{"compound": "TiSi", "system": "slab model of the (010) surface, thickness ≈ 12 Å", "method": "GGA-PBE", "work function [eV]": 3.6}
{"compound": "Ga4InP3As2", "space_group": "No. 8", "system": "(010) slab, film thickness 7.9 Å", "method": "HSE06@PBE", "ionization potential [eV]": 5.6}
{"compound": "ZrSiSe", "space_group": "P4/nmm", "system": "(100) surface, 3.6 Å film", "method": "GGA-PBEsol", "work function [eV]": 4.7}
{"compound": "SnZrTiSiO8", "space_group": "No. 2", "method": "GGA-PBE", "formation energy [eV/atom]": -2.6}
{"compound": "CoCuAl", "space_group": "F-43m", "system": "Zn substituting for Al, 12.5% Zn", "method": "SCAN", "remark": "doubtful: the cells may differ in a second way, such as a distortion that only some of them made, so their differences needn't come from the stated change", "density of states within about 0.4 eV of the Fermi level [states/eV per atom]": 0.484, "spin polarisation near the Fermi level [%]": -15.51, "net spin moment of the cell [μB]": 14.2, "largest spin moment on one atom [μB]": 1.823}
{"compound": "Li4NI", "space_group": "R-3m", "system": "neutral Li vacancy (6-fold site), 24-atom cell", "method": "GGA-PBEsol", "remark": "doubtful", "net spin moment of the cell [μB]": 1}
{"compound": "ordered Hf0.5Zr0.5Mo2", "space_group": "No. 216", "system": "neutral Zr on the Hf site, supercell of 24 atoms", "method": "GGA-PBE", "density of states within about 0.4 eV of the Fermi level [states/eV per atom]": 0.620}
{"compound": "Mo", "method": "r2SCAN+D3(BJ)-ATM", "volume [Å³/atom]": 16, "experimental value": "volume 15.59 Å³/atom (diffraction)"}
{"compound": "CuPt-ordered In2PAs", "space_group": "R3m", "system": "Sn substituting for In (next to 3 As and 1 P), 1 in 14", "method": "r²SCAN", "lattice constant a [Å]": 4.251, "lattice constant c [Å]": 21.02, "mean distance from the doped site to its 4 nearest neighbours [Å]": 2.618, "change in volume per atom [%]": 1.320}
{"compound": "ordered Ge0.2Si0.8", "space_group": "No. 160", "system": "neutral interstitial Si, 40-site supercell, μ_Si at the Si-rich limit", "method": "PET-OMat-S (machine-learned potential)", "formation energy [eV]": 3.5}
{"compound": "MgSiO3", "space_group": "No. 12", "system": "(001) slab, film thickness 16.5 Å", "method": "revPBE", "remark": "doubtful: it includes the strain energy of another functional's geometry", "surface energy [J/m2]": 1.5}
{"compound": "TiMoS2Se2", "space_group": "P3m1", "system": "neutral S vacancy (next to 3 Ti), 24-atom cell", "method": "rev-vdW-DF2", "density of states within about 0.4 eV of the Fermi level [states/eV per atom]": 0.278}
{"compound": "ZnTl2I3Cl", "space_group": "No. 4", "method": "PBE0", "remark": "doubtful: it includes the strain energy of another functional's geometry", "energy of mixing from Tl2ZnI4 and Tl2ZnCl4 in the P21 structure [meV/atom]": 2.540}
{"compound": "orthorhombic MgLiN", "system": "neutral H interstitial, 24-site supercell, all Δμ = 0 relative to the elemental phases", "method": "LAK", "remark": "doubtful: it includes the strain energy of another functional's geometry", "formation energy [eV]": 2.4}
{"compound": "ScInN2", "space_group": "I41/amd", "method": "MACE-MPA-0+D3(BJ) (machine-learned potential)", "volume [Å³/atom]": 12}
{"compound": "MoHfLi2O6", "space_group": "No. 146", "method": "HSE06@PBE", "calculated widest gap near the Fermi level [eV]": 4.372, "calculated gap between filled and empty levels [eV]": 4.372}
{"compound": "Heusler Pd2LiGe", "system": "neutral Ge-site vacancy, supercell of 32 atoms", "method": "LDA", "remark": "doubtful: the average over energy may be far from the value at the Fermi level itself, and can even change the other way", "density of states within about 0.4 eV of the Fermi level [states/eV per atom]": 0.466}
{"compound": "ordered W0.5Mo0.5O3", "space_group": "No. 99", "system": "neutral O-site vacancy (next to 1 Mo), supercell of 32 atoms", "method": "GGA-PBE", "remark": "doubtful", "net spin moment of the cell [μB]": 0.444, "largest spin moment on one atom [μB]": 0.094}
{"compound": "rock-salt PbTe", "space_group": "No. 225", "system": "(001) slab, film thickness 9.7 Å", "method": "PET-OMat-S (machine-learned potential)", "surface energy [J/m2]": 0.2}
{"compound": "TaSnSe4", "space_group": "P2/m", "system": "neutral Sn interstitial, 24-atom cell", "method": "PBE+D3(BJ)", "largest shift of a host atom [Å]": 0.401}
{"compound": "WC-type NbN", "method": "r²SCAN", "volume [Å³/atom]": 11, "experimental value": "volume 10.44 Å³/atom (diffraction)"}
{"compound": "CuSrP", "space_group": "No. 194", "method": "LDA", "density of states within about 0.4 eV of the Fermi level [states/eV per atom]": 0.152}
{"compound": "ordered Sc0.8In0.2N", "space_group": "No. 166", "method": "HSE", "calculated widest gap near the Fermi level [eV]": 1.476, "calculated gap between filled and empty levels [eV]": 1.476}
{"compound": "ZrTiO4", "space_group": "Pnc2", "system": "neutral Ti-on-Zr antisite, 24-atom cell, from the pure elements", "method": "PET-OMat-S (machine-learned potential)", "formation energy [eV]": 1.4}